DFT results

DFT (PBEsol) gives cubic MgY$_{3}$C in Pm$\bar{3}$m a volume of 24.0 Å³ per atom.
DFT (PBEsol) predicts that tetragonal AgIn$_{2}$BiS$_{2}$ in I$\bar{4}$m2 has a volume of 28.1 Å³ per atom.
AM05 gives tetragonal Y$_{2}$Ga in I4/mmm a volume of 25.5 Å³ per atom.
DFT-LDA gives orthorhombic ZrNb$_{2}$Mn in Immm a volume of 16.4 Å³ per atom.
r2SCAN meta-GGA predicts that Be2GeSiP4 in I-4 has a volume of 17.1 Å³ per atom.
HSE06 hybrid DFT predicts that monoclinic Fr$_{2}$Ga$_{2}$P$_{2}$O in C2/m has a volume of 26.2 Å³ per atom.
SOGGA gives Mg2SnO4 in Pbam a volume of 11.1 Å³ per atom.
DFT (PBEsol) predicts that LaAuNiZn in R3m has a volume of 19.6 Å³ per atom.
In the lab, TaSi2 (P6422) shows a volume of 14.47 Å³/atom (diffraction). DFT (PBEsol) gives orthorhombic TaSi$_{2}$ in Fddd a volume of 14.4 Å³ per atom.
MACE-MPA-0+D3(BJ) (machine-learned potential) gives tetragonal Mg$_{2}$CdZnO$_{4}$ in P4mm (-4.5% (001) biaxial strain) a volume of 10.9 Å³ per atom.
DFT-LDA predicts that TaHfSi in Fmmm has a volume of 16.5 Å³ per atom.
PBEsol+U+SOC predicts that Zn4SSe2Te in P-4m2 has a volume of 23.1 Å³ per atom.
HSE06 hybrid DFT gives orthorhombic Cu$_{2}$MgGeS$_{2}$Te$_{2}$ in Fmm2 a volume of 23.7 Å³ per atom.
r2SCAN meta-GGA gives trigonal Rh$_{2}$Ga$_{2}$Ge in P$\bar{3}$m1 a volume of 15.5 Å³ per atom.
HSE06 hybrid DFT gives hexagonal Ti$_{4}$ZnInN$_{2}$ in P$\bar{6}$m2 (-2% uniaxial strain parallel to [1$\bar{1}$00]) a volume of 13.4 Å³ per atom.
MS2 predicts that tetragonal YTeI in P4/nmm has a volume of 31.3 Å³ per atom.
PET-MAD-S 1.6+D3(BJ) (machine-learned potential) gives trigonal HgZnSSe in P3m1 (+3% (0001) biaxial strain) a volume of 24.8 Å³ per atom.
DFT (PBEsol) gives orthorhombic LaRh$_{2}$ZnIn$_{2}$ in Cccm a volume of 19.8 Å³ per atom.
HSE06+D3(BJ) gives monoclinic Y$_{2}$LuF$_{3}$Br$_{6}$ in C2/m a volume of 27.3 Å³ per atom.
DFT (PBEsol) predicts that cubic HfTiMo$_{2}$ in Fm$\bar{3}$m has a volume of 16.5 Å³ per atom.
DFT (PBEsol) predicts that tetragonal YTaSbO in P4/nmm has a volume of 19.0 Å³ per atom.
DFT (PBEsol) gives orthorhombic Na$_{2}$SiS$_{3}$ in Cmc2$_{1}$ a volume of 23.7 Å³ per atom.
DFT (PBEsol) gives tetragonal Rb$_{2}$GeF$_{2}$Cl$_{4}$ in I4/mmm a volume of 25.0 Å³ per atom.
PET-OMAD-S+D3(BJ) (machine-learned potential) predicts that rhombohedral HgZn$_{3}$S$_{2}$Te$_{2}$ in R3m has a volume of 23.9 Å³ per atom.
PBE0-1/3 gives Zn5S4Te in I-4m2 a volume of 21.5 Å³ per atom.
B3LYP+SOC gives cubic ZrMnCoGe in F$\bar{4}$3m (+3% (001) biaxial strain) a volume of 14.5 Å³ per atom.
In experiments on HgTe (F-43m), the volume is 33.85 Å³/atom (diffraction). r2SCAN meta-GGA gives cubic HgTe in F$\bar{4}$3m a volume of 35.5 Å³ per atom.
As measured, unstrained TiNiGa (P-62m) has a volume of 14.08 Å³/atom (diffraction). HSE06 hybrid DFT gives hexagonal TiNiGa in P$\bar{6}$2m (+1% (10$\bar{1}$0) biaxial strain) a volume of 13.8 Å³ per atom.
HSE03 gives KNa2TlCl4 in P2/m a volume of 27.7 Å³ per atom.
DFT (PBEsol) gives Zr2AuB2 in Cmmm a volume of 13.9 Å³ per atom.
Experimentally, W (Im-3m) has a volume of 15.85 Å³/atom (298 K, diffraction). mBEEF predicts that hexagonal W in P6/mmm has a volume of 15.8 Å³ per atom.
mBEEF gives orthorhombic Cu$_{3}$VS$_{2}$Te$_{2}$ in Cmm2 a volume of 22.7 Å³ per atom.